[PBE+D3(BJ)] monoclinic S2Se4Sn3 in C2/m, two-dimensional (2D) nanosheet, 2L: cleavage energy Ecl = 0.4 J m-2
[PBE+D3(BJ)] monoclinic BiS3Sb in Cm, point defect Pb_Bi (3-fold site), 1 in every 6 substituted: a-axis lattice constant = 14.41 Å, unit-cell edge length b = 3.854 Å, c-axis length = 8.629 Å, average distance from the dopant site to its 3 nearest neighbors = 2.761 Å, relative change in volume per atom = -1.161 %
[PBE] TaNbC in P3m1: near-Fermi-level density of states (DOS, window half-width ≈ 0.4 eV) = 0.379 states/eV per atom
[PBE] layered lithium niobite (remark: doubtful: it includes the strain energy of another functional's geometry): formation energy from the elements = -2.5 eV per atom
[PBE] rhombohedral AsCd2I(11-20) surface in R3m, thickness t = 9.0 Å: theoretical bandgap energy = 1.2 eV
[PBEsol] MgO in P42/mnm, neutral Mg vacancy, 32-atom cell, Mg-rich: formation energy E_f = 8.9 eV
[PBE] tetragonal zirconium nitride in I4/mmm, point defect Sc_Zr, 1-in-16 doping, with +3% equibiaxial strain parallel to (001): energy of substitution = -0.5 eV
[LDA] trigonal ordered Mg0.25Zn0.75O in P3m1, point defect Ag_Zn (site 4 of 6), 16.7% Ag doping: theoretical energy gap between occupied and unoccupied states = 0.000 eV
[HSE06@PBE] Sn4S5Se3 in Pm, sheet, 1 layer: theoretical minimum direct band gap = 1.779 eV; vs experiment: bulk SnS1.25Se0.75 (alloy, P-3m1): optical gap = 1.71 eV (300 K, piezoreflectance)
[r²SCAN] tetragonal As2Pd2Sr(100) surface in I4/mmm, thickness t = 8.7 Å: surface energy γ = 0.8 J m-2
[PET-MAD-S 1.6 (machine-learned potential)] rhombohedral AgBr2Cu(11-20) surface in R3m, thickness t = 4.2 Å: surface energy γ = 0.1 J m-2
[MACE-MPA-0 (machine-learned potential)] tetragonal Cu2GeO4 in I-42m: lowest Γ-point phonon frequency excluding acoustic modes (imaginary reported as negative) = 100.6 cm-1